Simulation summary

cubic Li2NiSn [F-43m, #216] was studied in r²SCAN+rVV10, where its mass density equals 5.59 g/cm³, its decomposition energy (negative if stable) equals 20 meV atom⁻¹, its energy of cohesion equals 3.23 eV per atom and its total DOS at the Fermi energy equals 0.42 per eV per atom.

A neutral vacancy on the selenium sublattice (V_Se) in triclinic Mg2WMo5Se8 [P1, #1] (Se-rich chemical potentials) was studied in DFT-r2SCAN, where its defect formation energy equals 3.28 eV.

Lu2InSi2 [P4/mbm] was studied in r²SCAN, harmonic, where its minimum optical phonon frequency at q = 0 (r2SCAN, imaginary given as negative) equals 70 cm⁻¹, its r2SCAN maximum zone-center phonon frequency without the nonanalytic correction equals 426 cm⁻¹, its ω_min at cell-doubling q-points (r2SCAN, negative if imaginary) equals 49 cm⁻¹, its largest-magnitude imaginary frequency in the r2SCAN phonon spectrum (shown as negative, 0 if none) equals 0 cm⁻¹, its upper limit of the r2SCAN phonon spectrum equals 426 cm⁻¹ and its mean phonon wavenumber at the r²SCAN level equals 171 cm⁻¹.

orthorhombic Ca2NiCu2 [Cmcm, #63] was studied in DFT-r2SCAN, where its incompressibility equals 53 GPa.

tetragonal CrIrAu [P4/nmm, #129] was studied in DFT-r2SCAN, where its net magnetic moment μ equals 0.00 μB per atom.

Within DFT-r2SCAN, tetragonal ZrGa2Al [P4/mmm, #123] is found to have a mass density of 6.29 g/cm³, a decomposition energy (negative if stable) of 75 meV atom⁻¹, an energy of cohesion of 4.22 eV per atom and a total DOS at the Fermi energy of 0.40 per eV per atom.

The (011) surface plane of orthorhombic Ca4Ga6O12(O2) [Cmc21, #36] was studied in DFT-r2SCAN, where its surface energy equals 1.15 J m⁻².

a (111)-oriented orthorhombic BiTa29N50 surface [Amm2, #38] was studied in DFT-r2SCAN (remark: may be polar), where its surface energy equals 1.65 J m⁻².

a (10-1)-oriented monoclinic ScNb2O6 surface [P21/c, #14] was studied in DFT-r2SCAN, where its WF equals 4.38 eV.

Within DFT-r2SCAN, NbSi2 [Cmcm] is found to have a shear modulus of 91 GPa and a Young's modulus E of 230 GPa. When NbSi2 (P6222) is measured, the shear modulus is 153.2 GPa (single crystal, resonant ultrasound spectroscopy) and the Young's modulus is 362.8 GPa (single crystal, resonant ultrasound spectroscopy).

orthorhombic CsLaMgTe3 [Cmcm, #63] was studied in DFT-r2SCAN, where its shear modulus equals 8 GPa and its Young's modulus E equals 21 GPa.

a (111)-oriented orthorhombic Sr2MnCu2N surface [Cmmm, #65] was studied in DFT-r2SCAN, where its WF equals 2.91 eV.